When Rb2BaIrO4 in P-4m2, tetragonal is calculated with GGA-PBEsol, the volume is 18.4 A^3/atom. We ran GGA-PBEsol on tetragonal CaTiO3 in I4/mcm, tetragonal (+0.8% uniaxial deformation along [100]) (remark: doubtful) and found that its electron effective mass m* is 0.75 m_e. We ran GGA-PBEsol on Nb2S5 in C2/m, monoclinic and found that its volume is 23.0 A^3/atom. When CaCo2AsP in I4mm, tetragonal is calculated with MACE-MPA-0 (machine-learned potential) (remark: doubtful: it relaxed to a cell whose proportions differ from the given one's by over 8%), the heat of formation is -0.74 eV/atom. When FeRu3 in I4/mmm is calculated with BEEF-vdW, the density of states N(E) averaged over approximately EF ± 0.4 eV is 1.258 states/eV per atom, the maximum spin magnetic moment on a single atom is 2.280 μ_B, the magnetocrystalline anisotropy energy (MAE, easy axis positive) is 0.069 meV per atom, the MAE density (easy axis if positive) is 0.825 MJ/m³ and the atomic orbital magnetic moment (most magnetic element) is 0.065 μ_B. We ran PET-OMAD-S (machine-learned potential) on orthorhombic Cu2CdGeS4 (-1.6% uniaxial deformation along [001]) and found that its volume is 19.2 A^3/atom. Experiment gives unstrained Cu2CdGeS4 (Pmn21) a volume of 19.85 Å³/atom (diffraction). When Sc3WHf3N8 in R-3m, rhombohedral is calculated with r²SCAN, the calculated electronic band gap is 0.00 eV. When PtPd2Ni4 in R3m, rhombohedral (ferromagnetic) is calculated with TM (remark: doubtful: it includes the strain energy of another functional's geometry), the heat of formation is 0.04 eV/atom.